First-principles data

rVV10 gives iron tetrafluoride (FeF4) in Cmmm, no. 65 (remark: not the ground state; doubtful: two programs disagree under rVV10) a volume of 12.6 Å³ per atom.
PET-OMat-S (machine-learned potential) predicts that LaLu2Cu in P4mm, no. 99 has a volume of 26.8 Å³ per atom.
DFT-PBEsol predicts that HfNb2VC4 in P4/mmm, no. 123 has a volume of 10.8 Å³ per atom.
DFT-HSE06 gives AgY2ScC in P4/mmm, no. 123 a volume of 21.8 Å³ per atom.
MACE-MPA-0 (machine-learned potential) predicts that Rb2K3AgO2Te in Pmm2, no. 25 has a volume of 32.5 Å³ per atom.
DFT-PBEsol gives SrGeP2O8 in C2/m (-0.5% uniaxial strain along [010]) a volume of 12.2 Å³ per atom. In the lab, unstrained SrGeP2O8 (C2/c) shows a volume of 12.17 Å³/atom (293 K, diffraction).
PET-OMAD-S (machine-learned potential) gives Ga5Al3As8 in R3m, no. 160 a volume of 22.8 Å³ per atom.
DFT-PBEsol gives SrZn2GaSn in Imm2, no. 44 a volume of 21.4 Å³ per atom.
DFT-r2SCAN predicts that sodium telluride (Na2Te) in P4/nmm, no. 129 has a volume of 29.7 Å³ per atom. Experimentally, Na2Te (Fm-3m) has a volume of 32.42 Å³/atom (diffraction).
DFT-r2SCAN predicts that Ti2HgI2Br2 in C2/m, no. 12 has a volume of 31.0 Å³ per atom.
optB88-vdW predicts that MgZr2Rh in P4mm, no. 99 (uniaxial [110] strain of +0.5%) has a volume of 19.7 Å³ per atom.
PET-OMat-S (machine-learned potential) predicts that CdZnS2 in Pmn21, no. 31 has a volume of 23.0 Å³ per atom.
DFT-PBEsol gives NbMo2Si6 in C222, no. 21 a volume of 13.6 Å³ per atom.
TM predicts that Rb4SSe in P4/mmm has a volume of 40.3 Å³ per atom.
DFT-HSE06 gives In4BP4Sb in R3m, no. 160 (pressure: 3 GPa) a volume of 23.6 Å³ per atom.
DFT-HSE06 gives Mo3Ag in Immm, no. 71 a volume of 15.8 Å³ per atom.
vdW-DF2 gives ZrSe2 in R3m a volume of 28.5 Å³ per atom.
BEEF-vdW predicts that vanadium monoselenide (VSe) in P-6m2, no. 187 has a volume of 15.8 Å³ per atom. When VSe (P63/mmc) is measured, the volume is 16.59 Å³/atom (diffraction).
DFT-HSE06 predicts that GaAl2B2As5 in R3m has a volume of 19.1 Å³ per atom.
PET-OMat-S (machine-learned potential) predicts that La4Pt2Cu3Ag3 in Fmm2, no. 42 has a volume of 23.1 Å³ per atom.
PET-OMAD-S (machine-learned potential) predicts that Hg5ZnS2Te4 in P3m1, no. 156 has a volume of 30.3 Å³ per atom.
DFT-PBEsol predicts that AuSnBi in F-43m, no. 216 has a volume of 26.5 Å³ per atom.
DFT-PBEsol predicts that LiInSb in P-3m1 has a volume of 27.1 Å³ per atom.
DFT-PBEsol gives Ta2V4C3N3 in P3m1, no. 156 a volume of 9.3 Å³ per atom.